DFT (LDA) gives Cd3Br4Cl2 (P-1) a calculated lowest direct bandgap of 2.798 eV.

DFT (LDA) predicts that W₃MoSe₆Te₂ (P3m1, trigonal) has a V/N of 20.6 Å³/atom.

DFT-PBE predicts that TaSiC₂ (P3m1, trigonal) has a N(E) within ~0.4 eV of EF of 0.356 states/eV per atom.

HSE06@PBE predicts that Ga3PAs2 (P3m1) (P3m1 order with 17% unlike pairs) has a calculated lowest direct bandgap of 1.351 eV.

PW91 gives Si₂CO₆ (C222, orthorhombic) (remark: doubtful) a harmonic mean of the directional hole effective masses of 2.475 mₑ.

DFT-PBE predicts that Sn3HfF10 (Pmmm) has a volumetric mass density of 6.130 g/cm^3, a mean distance to the closest neighbouring atom of 2.332 angstrom, a lattice parameter a of 3.774 angstrom, a cell length b of 6.880 angstrom, a unit-cell parameter c of 7.559 angstrom and an average distance from the Sn site to its first coordination shell of 2.714 angstrom.

DFT-PBEsol predicts that Li₄PtPdF₁₂ (R3̄m, rhombohedral) (remark: doubtful: it includes the strain energy of another functional's geometry) has a ΔHf of -1.91 eV atom⁻¹.

DFT (LDA) gives 2H-WSe2 (P63/mmc) a second-order elastic constant C33 of 77.83 GPa, a second-order elastic constant C44 of 26.97 GPa and a Poisson's ratio (Voigt–Reuss–Hill average) of 0.196. In experiments on WSe2 (2H, P63/mmc), the C33 is 52.1 GPa (few layers, 300 K, Raman spectroscopy with linear chain analysis) and the C44 is 18.6 GPa (few layers, 300 K, Raman spectroscopy with linear chain analysis).

DFT-PBEsol predicts that MnCuZnAl (P4mm, tetragonal) (pressure: 8 GPa) has a N(E) within ~0.2 eV of EF of 0.429 states/eV per atom, a ⟨vF⟩ of 4.327 10⁵ m/s, a spin polarisation near the Fermi level of -27.52 % and a largest single-site spin moment (m_max) of 2.252 μ_B.

DFT-PBEsol predicts that Mg2ZnO3 (P-3m1) (+1.5% biaxial strain in the (0001) plane, other dimensions held) has a lowest optical phonon frequency at Γ (imaginary shown as negative) of 130.4 cm-1, a direction-averaged optical dielectric constant of 3.783, a directionally averaged long-wavelength refractive index of 1.945 and a signed birefringence (nε − nω) of -0.028.

DFT-PBEsol gives rutile MnF2 (P42/mnm) a V/N of 13.1 Å³/atom. In experiments on MnF2 (P42/mnm), the volume is 13.10 Å³/atom (diffraction).

DFT (r2SCAN) predicts that Cs₃CuCrO₄ (Amm2, orthorhombic) has a largest single-site spin moment (m_max) of 2.820 μ_B.

DFT (LDA) gives an atomically thin sheet of CuGeO₂ (remark: doubtful) an electron work function of 5.20 eV.

DFT-PBEsol gives ThSb₂ (thorium diantimonide) (P4/nmm, tetragonal) a N(E) within ~0.2 eV of EF of 0.391 states/eV per atom, an arithmetic mean of the Voigt and Reuss shear moduli of 32.16 GPa, a polycrystalline Young's modulus (Hill) of 85.21 GPa, a second-order elastic constant C11 of 127.2 GPa, a second-order elastic constant C12 of 77.15 GPa and a second-order elastic constant C13 of 55.05 GPa.

MACE-MPA-0 (machine-learned potential) gives Mg₄PbSiO₈ (F4̄3m, cubic) a ΔHf of -2.44 eV atom⁻¹.

DFT-PBEsol predicts that ZnSnN2 (R3m) (-1% biaxial strain in the (0001) plane) has a V/N of 13.3 Å³/atom.

DFT (r2SCAN) gives cubic perovskite SrNbO₃ (Pm3̄m, cubic) (in the unit cell of BaNbO₃) an incompressibility of 155 GPa.

hybrid DFT (HSE06) predicts that an atomically thin sheet of SnPb₃S₂Se₂ has a calculated lowest direct bandgap of 2.100 eV.

DFT (LDA) gives GaAl₃AsSb₃ (Cm, monoclinic) (biaxially strained by +1% in the (100) plane) an electron effective mass of 0.05 mₑ.

DFT-PBE predicts that zincblende Si₀.₅Ge₀.₅ has a V/N of 22.1 Å³/atom.

PBE+D3(BJ) gives Sn2SiO2 (I-4m2) a ΔHf of -0.42 eV atom⁻¹.

DFT-PBEsol predicts that WP₂ (tungsten diphosphide) (Pa3̄, cubic) has a ΔHf of 0.35 eV atom⁻¹.

rigid-ion Morse (force field) predicts that B4 magnesium monoxide (sheared by +1.12% between the [11̄00] and [112̄0] axes) (remark: without LO-TO splitting) has a highest phonon wavenumber at q = 0 (without LO–TO splitting) of 611 cm-1. Experimentally, unstrained MgO (rocksalt, Fm-3m) has a highest zone-centre phonon of 396.5 cm⁻¹ (single crystal, 295 K, infrared reflectance).

PW91 predicts that Pb₅CdTe₆ (C2/m, monoclinic) has a ΔHf of -0.39 eV atom⁻¹.

DFT (r2SCAN) predicts that an atomically thin sheet of LiNbCl₆ (lithium hexachloroniobate) has an electron effective mass of 2.32 mₑ.

PBE+rVV10L gives Hf₂MoCN₂ (P3m1, trigonal) a N(E) within ~0.2 eV of EF of 0.351 states/eV per atom.

PET-OMAD-S (machine-learned potential) predicts that Ti₄V₃N₇ (C2/m, monoclinic) has a ΔHf of -1.63 eV atom⁻¹.

DFT-PBEsol gives HgTlTe (Pnma, orthorhombic) a V/N of 28.9 Å³/atom.

DFT-PBE predicts that InAl₃B₂N₆ (P3m1, trigonal) has a ΔHf of -0.62 eV atom⁻¹.

DFT (r2SCAN) gives Rb₂CdSe₂O₆ (R3̄m, rhombohedral) (remark: doubtful) a harmonic mean of the directional hole effective masses of 7.805 mₑ.

PBE+D3(BJ) gives BiSbSTe2 (R3m) (+1% biaxial strain in the (0001) plane) a lattice parameter a of 4.239 angstrom, a unit-cell parameter c of 28.60 angstrom, a volumetric mass density of 6.919 g/cm^3, a mean distance to the closest neighbouring atom of 2.936 angstrom, a shortest bond length from Bi to its first coordination sphere of 3.034 angstrom and a maximum first-shell bond length around bismuth of 3.284 angstrom.

PBEsol+D3(BJ) gives simple cubic elemental antimony (remark: doubtful) a N(E) within ~0.2 eV of EF of 0.474 states/eV per atom.